Calculated properties

Q: What does HSE06 give for sanmartinite (O4WZn)?
A: The computed least direct gap is 4.43 eV.

Task: estimate the HSE06+D3 result for CdIn2SnAs4 (cadmium indium tin arsenide) (#121).
Answer: computed least direct gap 0.51 eV, computed band gap with spin-orbit coupling 0.41 eV, density 5.80 g/cm³ and energy above competing phases 2 meV/atom

Task: estimate the r2SCAN+rVV10 result for Sb14Te13S8 (R-3).
Answer: computed least direct gap 0.26 eV

Q: What does HSE06 give for B3Ba4N6Na (#229)?
A: The computed least direct gap is 3.73 eV and the computed band gap with spin-orbit coupling is 3.12 eV.

Task: estimate the HSE06 result for Sr5Nb4O15 (strontium niobium oxide) (#164).
Answer: computed least direct gap 4.09 eV
In experiments on Sr5Nb4O15 (P-3c1), the optical gap is 4.04 eV (at an unstated temperature, from the onset of diffuse reflectance, on a powder).

Task: estimate the HSE06 result for As3SbSe6 (#11).
Answer: computed least direct gap 1.08 eV

Q: What does HSE06 give for Ge3O8Sn (#71)?
A: The computed least direct gap is 3.37 eV, the computed band gap with spin-orbit coupling is 3.37 eV, the density is 6.45 g/cm³ and the energy above competing phases is 42 meV/atom.

Q: What does HSE06 give for Ba8MoO32Sr7 (#1)?
A: The computed least direct gap is 1.91 eV.

Task: estimate the r2SCANh result for MgHg2Cd2Te5 (magnesium mercury cadmium telluride) (#119).
Answer: computed least direct gap 1.09 eV, density 6.14 g/cm³ and energy above competing phases 3 meV/atom

Q: What does HSE06 give for LaMn3Rh4O12 (lanthanum manganese rhodium oxide) (#148)?
A: The computed least direct gap is 2.52 eV and the density is 7.19 g/cm³.

Q: What does HSE06 give for HfSiO4 (I41/amd)?
A: The computed least direct gap is 7.63 eV.

Task: estimate the r2SCAN result for GeN4SnZn2 (#31).
Answer: computed least direct gap 1.01 eV

Q: What does r2SCAN+U give for Ba4CeMn3O12 (R-3m)?
A: The computed least direct gap is 2.36 eV.

Q: What does HSE06 give for Cs2CdSe2 (Ibam)?
A: The computed least direct gap is 2.97 eV and the computed band gap with spin-orbit coupling is 2.85 eV.

Q: What does HSE06 give for CuZn2GaS4 (I-42m)?
A: The computed least direct gap is 2.63 eV.

Q: What does HSE06+D3 give for Ga4Sb3As (P-43m)?
A: The computed least direct gap is 0.87 eV, the computed band gap with spin-orbit coupling is 0.30 eV, the density is 5.70 g/cm³ and the energy above competing phases is 24 meV/atom.
In the lab, GaAs0.25Sb0.75 (alloy, F-43m) shows a band gap of 0.68 eV (polycrystal, 300 K, optical).

Q: What does HSE06 give for Ba3AlO5 (barium aluminum oxide) (#62)?
A: The computed least direct gap is 1.87 eV.

Task: estimate the HSE06 result for Rb3GaSe3 (rubidium gallium selenide) (#12).
Answer: computed least direct gap 3.14 eV

Task: estimate the r2SCAN+rVV10 result for Sb2Se3 (#164).
Answer: computed least direct gap 0.26 eV
Measurements on Sb2Se3 (phase not stated) find a smallest direct gap of 1.17 eV (polycrystal, stoichiometric).

Q: What does HSE06 give for Ba3PbO4 (barium lead oxide) (#31)?
A: The computed least direct gap is 3.83 eV.

Task: estimate the r2SCANh result for WMoO4 (P-1).
Answer: computed least direct gap 0.81 eV, density 8.52 g/cm³ and energy above competing phases -35 meV/atom

Task: estimate the HSE06 result for LiNb3O8 (lithium niobium oxide) (#14).
Answer: computed least direct gap 4.69 eV
Experimentally, it has a band gap of 3.71 eV (powder, diffuse reflectance).

Q: What does HSE06 give for BCuSSe (#9)?
A: The computed least direct gap is 2.37 eV, the computed band gap with spin-orbit coupling is 2.36 eV, the density is 4.96 g/cm³ and the energy above competing phases is 8 meV/atom.

Task: estimate the HSE06 result for Na2Cu4S3 (sodium copper sulfide) (#12).
Answer: computed least direct gap 0.78 eV